compound & symmetry & system & expt. & method & remark & result \\
\hline
GeSiN2O & Pmm2 & - & - & DFT-HSE06 & - & computed max. energy gap near E$_F$ 5.339 eV; computed HOMO-LUMO energy gap ΔE$_{HL}$ 5.339 eV \\
In4SnTe5 & I4/mmm & (001) surface, 15.5 Å film & - & DFT-PBEsol & - & workfunction 4.44 eV \\
ZrMnP & Pnma & - & saturation moment per atom 0.6 μB (orthorhombic TiNiSi-type, 2 K, magnetometry) & DFT-r2SCAN & - & net magnetization 0.70 μB/atom \\
orthorhombic Mg$_7$ZnSeTe$_7$ & Pmm2, no. 25 & - & - & DFT-r2SCAN & - & enthalpy of formation -1.03 eV per atom \\
monoclinic ZnInGa & C2/m, no. 12 & (001) face, d$_{slab}$ = 17.9 Å & - & DFT-HSE06 & doubtful: it includes the strain energy of another functional's geometry & γ$_{surf}$ 0.77 J m-2 \\
PdZn5 & P-62m & (10-10) surface, 12.2 Å film & - & DFT-r2SCAN & - & average nearest-neighbor distance 2.614 angstrom; film thickness (nucleus to nucleus) 10.66 angstrom; shortest nearest-neighbor distance 2.571 angstrom \\
V2Ir9Cu & P4/mmm & neutral Ir vacancy (site 3 of 4), 48-atom cell, from the pure elements & - & PET-OMAD-S (machine-learned potential) & - & formation energy 2.74 eV \\
tetragonal Mg$_6$LaCu$_2$ & P4/mmm, no. 123 & calcium replacing magnesium ($\mathrm{Ca_{Mg}}$) (site 2 of 3), 1 out of 24 & - & PET-OMat-S (machine-learned potential) & - & substitution energy 0.19 eV \\
monoclinic Hf$_2$PtS$_2$TeSe$_3$ & Cm, no. 8 & - & - & r2SCAN+D3(BJ) & - & hole effective mass m$_h$* harmonically averaged over directions 0.307 m0; enthalpy of mixing ΔH$_{mix}$ from the Cm end members Hf$_2$PtS$_2$Se$_4$ and Hf$_2$PtS$_2$Te$_4$ 31.37 meV atom⁻¹ \\
orthorhombic AgAsS & Pnma, no. 62 & (001) face, d$_{slab}$ = 11.8 Å & - & HLE17 & - & workfunction 5.86 eV \\
orthorhombic Ca$_2$CuGa$_3$Al$_4$ & C222, no. 21 & mercury replacing gallium ($\mathrm{Hg_{Ga}}$) (5-fold site), 1 out of 9 & - & DFT (LDA) & doubtful: it includes the strain energy of another functional's geometry & substitution energy -0.10 eV \\
triclinic In$_2$CrMnO$_6$ & P1, no. 1 & neutral oxygen vacancy ($\mathrm{V_{O}}$) (site 1 of 6), cell size N$_{atoms}$ = 30 & - & GW (G0W0 from r2SCAN) & - & computed max. energy gap near E$_F$ 0.785 eV; computed HOMO-LUMO energy gap ΔE$_{HL}$ 0.785 eV \\